crystal & symmetry & system & functional & remark & volume per atom [Å3/atom] & observed \\
\hline
CaBe5As4 & P-3m1 & - & PET-MAD-S 1.6 (machine-learned potential) & - & 16 & - \\
FeMn₂Zn & P4/mmm, tetragonal & - & PBEsol & - & 12 & - \\
MnFePtGa & F-43m & - & MACE-MPA-0 (machine-learned potential) & - & 14 & - \\
SSeTe₄Zn₆ & I222, orthorhombic & - & Stillinger-Weber (force field) & doubtful: it relaxed to a cell whose proportions differ from the given one's by over 8% & 25 & - \\
stannite-type CuInS₄Zn₂ & - & uniaxial strain ∥ [110]: +2.4% & r2SCAN & - & 21 & - \\
epsilon-Cu3Sn & Pmmn & - & HSE06 & - & 14 & volume = 14.05 Å³/atom (diffraction) \\
Ag₇In & Fm3̄m, cubic & - & mBEEF & - & 18 & - \\
Bi₂In₂Se₅ & P3̄m1, trigonal & -4.5% (0001) biaxial strain & LDA & - & 25 & - \\
In2B2PAs3 & Cm & - & PBEsol & - & 19 & - \\
H₆IrNaPb & P3m1, trigonal & - & PBEsol & - & 11 & - \\
chalcopyrite CuInS₂ & I4̄2d, tetragonal & +2% (001) biaxial strain & N12-SX & - & 22 & unstrained CuInS2 (I-42d): volume = 21.20 Å³/atom (diffraction) \\
ordered Ti₀.₇₅Zr₀.₂₅ & P6̄m2, hexagonal & - & r²SCAN-L & - & 19 & - \\
Cu₄Pd & I4/m, tetragonal & uniaxial strain ∥ [001]: +2.25% & MACE-MPA-0 (machine-learned potential) & - & 13 & unstrained Cu4Pd (P42/m): volume = 12.44 Å³/atom (diffraction) \\
CaO₂SSi & P4mm, tetragonal & - & PBEsol & - & 13 & - \\
BPt & I4/mmm, tetragonal & - & HSE06 & - & 14 & BPt (P63/mmc): volume = 9.91 Å³/atom (diffraction) \\
AuCu₃Pd₂ & P4/mmm, tetragonal & - & r²SCAN+SOC & - & 14 & - \\
Bi₂O₆Se & Ccce, orthorhombic & - & MACE-MPA-0 (machine-learned potential) & - & 14 & - \\
AlHO₃Sr₂ & I4mm, tetragonal & -1.5% (110) biaxial strain & r2SCAN & - & 13 & - \\
3R-NbSe₂ & - & uniaxial strain ∥ [112̄0]: -1.5% & LDA & - & 20 & unstrained NbSe2 (R3m): volume = 21.62 Å³/atom (diffraction) \\
SiTi₂ & I4/mcm, tetragonal & - & PBEsol & - & 15 & - \\
Au₂GeS₄Zn & I4̄, tetragonal & - & PBEsol & - & 21 & - \\
HfNiGe & Pnma & - & LDA & - & 14 & - \\
BrLaO₂Pb & I4mm, tetragonal & +1% (001) biaxial strain & PBEsol & - & 22 & - \\
In₃Mg & Pm3̄m, cubic & - & PBEsol+SOC & - & 24 & - \\
Cl₂ILi & P6₃/mmc, hexagonal & - & PBEsol+D3(BJ) & - & 25 & - \\
K2PtCl6-type Cl₆Rb₂Ti & - & - & r2SCAN & - & 28 & volume = 27.13 Å³/atom (diffraction) \\
AuIrMg₄Sn₂ & P6̄m2, hexagonal & - & MS-PBEl & - & 20 & - \\
B₂BaMgO₅ & C2, monoclinic & - & SCAN+rVV10 & - & 13 & - \\
Cd₅Se₂Te₄Zn & P3m1, trigonal & - & Stillinger-Weber (force field) & - & 31 & - \\
AuIrPtTi & Pmmm, orthorhombic & - & PET-OMat-S (machine-learned potential) & - & 16 & - \\
Al3BN2P2 & P-4m2 & +2.4% biaxial strain in the (001) plane & LDA & - & 13 & - \\
AuBaCuGe₂ & I4̄m2, tetragonal & - & PBEsol & - & 21 & - \\